First-principles data

crystal, space group, system, theory, remark, result, measured
InOCl, Pmmn, -, PBE+D3, -, me* 0.32 m_0, -
AlGa₃N₄, No. 221, -, DFT (LDA), -, computed E_gap 0.70 eV, "Al0.25Ga0.75N (alloy): optical gap 4.2 eV (film, nanostructure, 10 K, approximate absorption edge, waveguide layer in GaN quantum dot heterostructure, photoluminescence excitation)"
GaN₂Sc(112̄0) surface, No. 156, film thickness 6.7 Å, DFT-PBE, -, specific surface energy 1.33 J m-2, -
Ge₂SeSnTe₂, No. 1, -, DFT-PBEsol, -, formation energy per atom -0.19 eV per atom, -
zinc-blende boron phosphide(110) surface, No. 216, film thickness 11.3 Å, DFT-HSE06, -, computed E_gap 1.05 eV, bulk BP (F-43m): band gap 2.1 eV
rock-salt calcium oxide(110) surface, No. 225, film thickness 3.4 Å, DFT-PBE, -, computed E_gap 2.30 eV, "bulk CaO (Fm-3m): band gap 6.9 eV (direct, from optical data)"
Mg₃S₂Se₂Zn, No. 8, -, DFT-PBEsol, -, Mg₃ZnSe₄–Mg₃ZnS₄ mixing energy (Cm endmembers as reference) 8.794 meV per atom, -
4H-tin disulfide, -, "two-dimensional structure, 1L nanosheet", PBEsol+D3(BJ), -, cleaving energy 0.51 J m-2, -
bismuth telluroiodide (BiTeI), No. 186, "two-dimensional structure, N = 4 layers", PBE+D3(BJ), doubtful, electron affinity χ 3.80 eV, -
AgAuCd₂Sb₂, No. 115, -, DFT (LDA), doubtful: it includes the strain energy of another functional's geometry, AuCdSb–AgCdSb mixing energy (F4̄3m endmembers as reference) 1.096 meV per atom, -
NiAs-type CrTe, P63/mmc, "(11-20) surface, 8.1 Å film", SevenNet-0 (machine-learned potential), -, specific surface energy 0.49 J m-2, -
Cu₄Ni, No. 12, -, MEAM (force field), -, G_VRH 58.72 GPa; VRH Young's modulus 155.9 GPa, -
ScNbSi2, Pmc21, "(010) surface, 10.4 Å film", DFT-r2SCAN, -, specific surface energy 2.03 J m-2, -
calcite-type sodium nitrate, -, "Ge_{N} center, substitution level 1/6", DFT-r2SCAN, -, a-axis length 5.164 angstrom; c 16.52 angstrom; average distance from the dopant site to its 3 nearest neighbors 1.688 angstrom; per-atom volume change ΔV/V0 4.460 %, -
AlInN₃Sc, No. 156, "neutral V_{In} center, supercell size: 24 atoms", revPBE, "doubtful: the moment doesn't fit the electron count, so bands are partly filled on this k-mesh", M_tot per cell 1.142 μB; maximum spin magnetic moment on a single atom 0.055 μB, -
Cd3Zn2S5, Cm, -, B3LYP, -, computed widest DOS gap near the Fermi level EF 2.611 eV; computed occupied-unoccupied gap 2.611 eV, -
Al₄AsP₂Sb, No. 111, "Se_{P} center, substitution level 1/8", DFT-PBE, -, computed widest DOS gap near the Fermi level EF 0.502 eV; computed occupied-unoccupied gap 0.000 eV, -
zinc-blende GeSi(110) surface, No. 216, H-terminated 9.8 Å slab, DFT-PBEsol, -, IP 4.49 eV, -
hafnium nitride (HfN), No. 194, "(101̄0) surface, film thickness 10.8 Å", DFT-PBE, -, N(E) within ~0.2 eV of EF 0.369 states/eV per atom, -
PdSe2, Pa-3, -, DFT (LDA), -, N(E) within ~0.4 eV of EF 0.562 states/eV per atom, -
lead fluoride (PbF₂), -, "(001)-oriented film, approximately 8 Å thick, with Sn on the outermost Pb sites", DFT (LDA), -, computed lowest direct bandgap 3.953 eV, -
In4YGaAl6N12, P1, -, DFT-PBEsol, doubtful, harmonic mean of the directional hole effective masses 1.721 m_0, -
Cd2Hg2SeTe3, R3m, "neutral Te-on-Hg antisite (next to 3 Se and 1 Te), 32-atom cell, from the pure elements", r2SCAN+D3(BJ)-ATM, -, defect formation enthalpy ΔHf 1.68 eV, -
Sb₂SeTe₂, No. 166, "two-dimensional structure, 1L nanosheet", DFT (LDA), -, computed E_gap 0.80 eV, "bulk Sb2SeTe2 (alloy, R-3m): band gap 0.38 eV (4.2 K, infrared transmission)"
Ag₃Cl₄Cu, No. 215, -, revPBE, -, cell volume per atom 26.5 Å³ per atom, -
Ca₂CdO₄Zn, No. 111, -, DFT-PBE, -, me* 0.32 m_0, -
Pt2Si, I4/mmm, "(100) surface, 5.9 Å film", PET-OMAD-S (machine-learned potential), doubtful, specific surface energy 1.64 J m-2, -
GeSi₄Sn(010) surface, No. 44, H-terminated 8.0 Å slab, DFT-PBEsol, -, electron affinity χ 3.67 eV, -
C₂SiZr(112̄0) surface, No. 160, film thickness 9.9 Å, HSE06@PBE, -, electron affinity χ 2.49 eV, -
AsGaInSb(112̄0) surface, No. 156, film thickness 4.3 Å, DFT (LDA), doubtful: it includes the strain energy of another functional's geometry, specific surface energy 0.40 J m-2, -
CdMg₂O₄Zn, No. 99, -, DFT-PBE, -, a-axis length 3.130 angstrom; c 9.011 angstrom, -
Ag₂AlCu₂, No. 107, "neutral V_{Ag} center (next to 8 Ag and 5 Cu), pure-element reservoirs, 25-atom supercell", DFT (LDA), doubtful: it includes the strain energy of another functional's geometry, defect formation enthalpy ΔHf 1.33 eV, -